{"compound": "cubic Sr2GaSbO6", "space_group": "Fm-3m", "method": "HSE06@PBE", "theoretical E_gap [eV]": 2.8, "lab value": "Sr2GaSbO6 (B-site ordered tetragonal double perovskite, I4/m): band gap = 3.83 eV (powder, 300 K, diffuse reflectance)"}
{"compound": "IrCo3GeSi3", "space_group": "R3", "system": "at 6 GPa", "method": "PBEsol", "wavenumber of the lowest-lying optical phonon at the Brillouin zone centre (negative if imaginary) [cm-1]": 149.9}
{"compound": "monoclinic TiNbGe2Si2", "space_group": "C2", "method": "PET-OMat-S (machine-learned potential)", "wavenumber of the lowest-lying optical phonon at the Brillouin zone centre (negative if imaginary) [cm-1]": 131.2}
{"compound": "AgAsS2", "space_group": "R-3", "method": "PET-MAD-S 1.6 (machine-learned potential)", "cell volume per atom [Å^3/atom]": 22, "lab value": "volume = 21.44 Å³/atom (diffraction)"}